Task: estimate the WC result for tetragonal BaTiO3 (P4mm) (-0.5% biaxial strain in the (100) plane).
Answer: V/N 12.6 Å^3/atom
In the lab, unstrained BaTiO3 (P4mm) shows a volume of 12.86 Å³/atom (diffraction).

Task: estimate the PBEsol result for WSi (Cmmm).
Answer: V/N 14.2 Å^3/atom

Task: estimate the MACE-MPA-0 (machine-learned potential) result for ZnWO4 (P2/c) (+1% biaxial strain in the (001) plane).
Answer: V/N 11.7 Å^3/atom
Measurements on unstrained ZnWO4 (P2/c) find a volume of 11.03 Å³/atom (diffraction).

Q: What does PET-OMAD-S (machine-learned potential) give for AlCuAg (C2/m) (under biaxial strain of +1.5% in the (001) plane)?
A: The V/N is 14.4 Å^3/atom.

Q: What does r2SCAN give for SnZnPbSe4 (I-4) (ε_[001] = +2%, uniaxial)?
A: The V/N is 31.8 Å^3/atom.

Task: estimate the PBE result for MgHg3Ge2Se8 (C2).
Answer: V/N 27.9 Å^3/atom

Q: What does PBEsol give for ordered HgS0.6Se0.4 (R3m) (under biaxial strain of +2% in the (0001) plane)?
A: The V/N is 27.4 Å^3/atom.

Task: estimate the PET-OMat-S (machine-learned potential) result for ordered Sc0.875Al0.125N (R-3m).
Answer: V/N 11.1 Å^3/atom